Simulation summary

According to hybrid DFT (HSE06), the (010) surface of PtNi2Ag3O6 (space group C2/m) (4.5 Å film) has a net spin moment of 0.25 Bohr magnetons per atom. According to DFT-PBEsol, the RuMnTa2 (110) surface (space group P4/mmm) (t_film = 6.5 Å) has a net spin moment of 0.00 Bohr magnetons per atom. According to OFR2, In4Ir3CoFe4Ti4 (space group P-43m) has a net spin moment of 0.28 Bohr magnetons per atom. At the DFT-PBEsol level, a thin (010)-oriented layer of VCa2O4 (thickness ≈ 14 Å, indices referred to the ordered cell, Pb substituted for the outermost Ca) shows a net spin moment of 0.13 Bohr magnetons per atom. At the BEEF-vdW level, a thin (10-11)-oriented layer of Co6V7 (thickness of about 8 Å, with substitution of the outermost Co by Fe) (remark: doubtful: the cells may differ in a second way, such as a distortion that only some of them made, so their differences needn't come from the stated change) shows a net spin moment of 0.18 Bohr magnetons per atom. According to hybrid DFT (HSE06), the (110) surface of K2PuCl6 (space group C2/m) (5.9 Å film) has a net spin moment of 0.44 Bohr magnetons per atom. At the hybrid DFT (HSE06) level, the CuPtCo (110) surface (space group P4mm) (t_film = 3.8 Å) shows a net spin moment of 0.78 Bohr magnetons per atom. At the DFT (r2SCAN) level, the (010) surface of Cu2NiO3 (space group Pmmn) (9.3 Å film) (remark: not the ground state; doubtful) shows a net spin moment of 0.52 Bohr magnetons per atom. At the DFT (LDA) level, PuOsB4 (space group Cmmm) (remark: not the ground state) shows a net spin moment of 0.73 Bohr magnetons per atom. At the HSE03 level, a sheet of V2Sn3S10 (space group C2/m) (1 layer) shows a net spin moment of 0.13 Bohr magnetons per atom. At the hybrid DFT (HSE06) level, the CuNi2Ru (11-20) surface (space group R3m) (t_film = 3.8 Å) (remark: doubtful) shows a net spin moment of 0.91 Bohr magnetons per atom. According to OFR2, Ni3CrS4 (space group P-43m) has a net spin moment of 0.16 Bohr magnetons per atom. According to hybrid DFT (HSE06), the Al5Ni2Co2Ru (010) surface (space group Amm2) (t_film = 8.0 Å) has a net spin moment of 0.28 Bohr magnetons per atom. According to HSEsol, Li2TlMnBr6 (space group P-1) has a net spin moment of 0.40 Bohr magnetons per atom. According to hybrid DFT (HSE06), a thin (001)-oriented layer of ZnNi4O5 (roughly 7 Å in thickness, a {110} face of the cubic parent, outermost nickel substituted with manganese) has a net spin moment of 1.40 Bohr magnetons per atom. According to DFT (LDA), a 2D sheet of VMg2Br6 (space group C2/m) (1 ML) has a net spin moment of 0.33 Bohr magnetons per atom. According to HSE12s, a sheet of HfZrV2Se8 (space group C2/m) (1 layer) has a net spin moment of 0.23 Bohr magnetons per atom. According to DFT (LDA), the Ni2Co3Ir (11-20) surface (space group P3m1) (t_film = 3.8 Å) has a net spin moment of 1.22 Bohr magnetons per atom. At the DFT (r2SCAN) level, RuMnCaSi2 (space group I-4m2) shows a net spin moment of 0.55 Bohr magnetons per atom. At the DFT (LDA) level, the Pt2Co (001) surface (space group Cmcm) (t_film = 7.6 Å) shows a net spin moment of 0.83 Bohr magnetons per atom. According to DFT-PBEsol, Ga5Co4Rh (space group P4/mmm) has a net spin moment of 0.05 Bohr magnetons per atom. At the DFT (r2SCAN) level, the AlCoFe4 (101) surface (space group P4/mmm) (t_film = 10.7 Å) shows a net spin moment of 2.08 Bohr magnetons per atom. At the SOGGA level, the AlMn2Si (100) surface (space group I4/mmm) (t_film = 7.5 Å) shows a net spin moment of 1.36 Bohr magnetons per atom. According to DFT (r2SCAN), a thin (010)-oriented layer of Ni3Co2As2 (thickness ≈ 11 Å, indices referred to the ordered cell, Mn substituted for the outermost Co) has a net spin moment of 0.79 Bohr magnetons per atom. According to DFT (r2SCAN), a 2D sheet of Nb2MnS6 (space group C2/m) (number of layers: 2) (remark: not the ground state) has a net spin moment of 0.32 Bohr magnetons per atom. According to DFT-PBEsol, a thin (101)-oriented layer of Co2Sr3O4Cl2 (thickness of about 8 Å, with substitution of the outermost Co by Mn) has a net spin moment of 0.60 Bohr magnetons per atom. At the r2SCAN+rVV10 level, Ir3CoFe2Ti6 (space group I4mm) shows a net spin moment of 0.26 Bohr magnetons per atom. At the DFT-PBEsol level, the AlCrF6 (11-20) surface (space group R-3) (t_film = 5.0 Å) shows a net spin moment of 0.38 Bohr magnetons per atom. According to hybrid DFT (HSE06), GaCoRhMn (space group F-43m) has a net spin moment of 1.27 Bohr magnetons per atom. In experiments on GaCoRhMn (alloy, Fm-3m), the saturation moment per atom is 0.8475 μB (5 K, SQUID magnetometry). At the hybrid DFT (HSE06) level, a (111) film of VPd3 (about 11 Å thick) shows a net spin moment of 0.48 Bohr magnetons per atom. At the DFT (r2SCAN) level, Ag3MnF7 (space group Cm) shows a net spin moment of 0.27 Bohr magnetons per atom. According to DFT-PBEsol, a (110) film of HfTi2Se (about 10 Å thick (on the ordered crystal's own axes), with Mn for the outermost Ti) has a net spin moment of 0.49 Bohr magnetons per atom.